Calculated properties

ZrCo5Al2 (R-3m, rhombohedral), in the unit cell of VCo5Al2
functional: r²SCAN+rVV10
remark: doubtful
computed band-gap energy: 0.0 eV

As4Se2S3 (C2/c, monoclinic), uniaxial ε_[100] = -3.6%, ε_⊥ = 0
functional: HSE06+D3(BJ)
energy at which optical absorption first reaches 10 per micrometre: 2.091 eV
reflectivity R(λ = 589 nm): 34.33 %
real refractive index (589 nm): 3.760
real refractive index (193 nm): 2.076
optical extinction coefficient at a wavelength of 193 nm: 1.913

CrZn12 (Im-3)
functional: PBEsol+SOC
remark: not the ground state
density of electronic states g(E) within roughly 0.4 eV on either side of the Fermi level: 0.418 states/eV per atom
max. atomic spin moment m_s: 2.668 Bohr magnetons
maximum absolute site-resolved orbital moment m_orb: 0.031 Bohr magnetons

CoPd2PtNi4 (P4/mmm, tetragonal)
functional: PBEsol
elastic constant C11: 315.1 GPa
elastic constant C12: 180.9 GPa
elastic constant C13: 188.0 GPa
elastic constant C33: 292.2 GPa
elastic constant C44: 131.9 GPa
ν_H: 0.315

CoNi2Ge (P4/mmm, tetragonal), in the unit cell of CoNi2Sn
functional: PBEsol
density of electronic states g(E) within roughly 0.2 eV on either side of the Fermi level: 1.039 states/eV per atom
average band velocity magnitude at E_F: 1.415 10⁵ m/s
spin polarization ratio near the Fermi energy: -72.49 %
max. atomic spin moment m_s: 0.840 Bohr magnetons

C7H3ClN2O2 (P-1, triclinic)
functional: DD-RSH-CAM
computed band-gap energy: 5.8 eV

Cs3Ag2I (P4/mmm, tetragonal), -3% [100] uniaxial strain
functional: HSE06
computed E_g^dir: 1.237 eV
energy relative to the unstrained structure: 2.043 meV per atom
uniaxial tensile stress (negative in compression): -0.443 GPa

ZrNi3Ge2Si2 (Pm, monoclinic), +3.6% [010]/[100] shear strain
functional: HSE06
computed band-gap energy: 0.0 eV

Nb5CrMn4 (P4/mmm)
functional: PET-OMat-S (machine-learned potential)
volume per atom: 15 A^3/atom

Ga6P2AsSb3 (P3m1, trigonal)
functional: r2SCAN
K_0: 63 GPa

C6H5ClN2 (P-1, triclinic)
functional: HISS
computed band-gap energy: 4.0 eV

PbSnMgTe3 (Imm2), +3% biaxial strain in the (100) plane
functional: HSE06
computed band-gap energy: 0.3 eV

tetragonal yttrium oxychloride (P4/nmm, tetragonal)
functional: PBEsol
volume per atom: 16 A^3/atom
experimental value: volume 16.75 Å³/atom (diffraction)

potassium niobate (Amm2, orthorhombic), at p = 2.5 GPa
functional: HSE06
volume per atom: 13 A^3/atom
experimental value: KNbO3 (Amm2) at ambient pressure: volume 12.94 Å³/atom (diffraction)

L12 FePt3, (001) biaxial strain, ε = +0.8%
functional: SCAN+rVV10
remark: not the ground state
net magnetization: 1.1 μB/atom
experimental value: unstrained Fe0.25Pt0.75 (alloy, Fm-3m): saturation moment per atom 0.94 μB (4.2 K, magnetization)

Zn3CdHgSeTe4 (Pm, monoclinic), -3% [010] uniaxial strain
functional: Stillinger-Weber (force field)
volume per atom: 29 A^3/atom